DFT results

- ScFe4Ru (F-43m): r2SCAN meta-GGA Sc 3d PDOS at EF (states/eV/Sc atom) 0.17, Fe 3d PDOS at EF (states/eV/Fe atom) 0.095, Ru 4d PDOS at EF (states/eV/Ru atom) 0.29
- LaAuGa3 (I4mm): r2SCAN meta-GGA average Bader charge of La 1.55 e, average Bader charge of Au -1.34 e, average Bader charge of Ga -0.07 e
- Na2Nb4O7(SeO3)4 (P-1): r2SCAN meta-GGA conduction-band density-of-states effective mass 3.1 m0, effective density of states at the conduction band edge at 300 K 1.3e+20 cm^-3, energy of the next conduction band above the lowest one 0.14 eV, effective mass (holes) 3.4 m0, effective hole mass for density of states calculations 4.1 m0, 300 K effective density of valence-band states NV 2.1e+20 cm^-3
- paralammerite (copper(II) arsenate): r²SCAN+U number of electrons in occupied 2p states per O atom 5.1, mean energy of the filled oxygen 2p states measured from the valence band edge -2.83 eV
- KFeH4P4O14 (P-1): r²SCAN+U+rVV10 shifted to the HSE06 gap long-wavelength refractive index 1.61, ε_inf 2.60, index of refraction n for 589 nm light 1.63, long-wavelength birefringence 0.045, 589 nm birefringence 0.049, Abbe no. 45
- La4PdS7 (C2/m): r2SCAN meta-GGA 46 component of the elastic stiffness tensor in Voigt notation -10.0 GPa
- V3CrIr4 (Cmmm): r2SCAN meta-GGA V 3d PDOS at EF (states/eV/V atom) 0.97, Cr 3d PDOS at EF (states/eV/Cr atom) 0.85, Ir 5d PDOS at EF (states/eV/Ir atom) 0.35
- CsNaHfO3 (Cmcm): r2SCAN meta-GGA absolute value of eQV_zz/h at the sodium nucleus 1.18 MHz, Na NQR frequency ν_NQR (highest line) 0.599 MHz, main component Vzz of the EFG tensor at Hf -15.1 ×10²¹ V/m², η of the EFG at Hf 1, absolute value of eQV_zz/h at the hafnium nucleus 1231 MHz, Hf NQR frequency ν_NQR (highest line) 235 MHz
- VCrB (Cmcm): r2SCAN meta-GGA ε1 at 633 nm 9.4, optical dielectric constant (imaginary part, 633 nm) 34
- auerbakhite (Tl2MnAs2S5): r2SCAN meta-GGA volume 25.1 Å³ per atom [measured: volume 24.29 Å³/atom (diffraction)]
- KNiFe(PO4)2 (P2_1/c): r²SCAN+U number of electrons in occupied 3p states per P atom 1.0, mean energy of the filled phosphorus 3p states measured from the valence band edge -5.25 eV, number of electrons in occupied 2p states per O atom 5.1, mean energy of the filled oxygen 2p states measured from the valence band edge -3.06 eV
- Sr5Ca4 (I4/mmm): r2SCAN meta-GGA shortest Sr–Sr distance 4.08 Å, minimum strontium–calcium bond distance d_min 4.11 Å
- CsSrCuBr4 (P21/m): r²SCAN+rVV10 absolute value of eQV_zz/h at the strontium nucleus 31.4 MHz, Sr NQR frequency ν_NQR (highest line) 4.92 MHz, main component Vzz of the EFG tensor at Cu 0.63 ×10²¹ V/m², η of the EFG at Cu 0.55, absolute value of eQV_zz/h at the copper nucleus 3.34 MHz, Cu NQR frequency ν_NQR (highest line) 1.75 MHz
- CaMgAu5 (I-4m2): r2SCAN meta-GGA average interband dielectric loss factor ε″ over the 800–2500 nm band 40
- LaPt2Al9 (I4_1/amd): r2SCAN meta-GGA number of electrons in occupied 3p states per Al atom 2.1, occupied Al 3p band centre relative to EF -4.46 eV
- C12H18F12FeN6Sb2 (R-3): r²SCAN+rVV10 minimum carbon–hydrogen bond distance d_min 1.09 Å, minimum carbon–nitrogen bond distance d_min 1.15 Å, minimum antimony–fluorine bond distance d_min 1.89 Å, minimum iron–nitrogen bond distance d_min 1.90 Å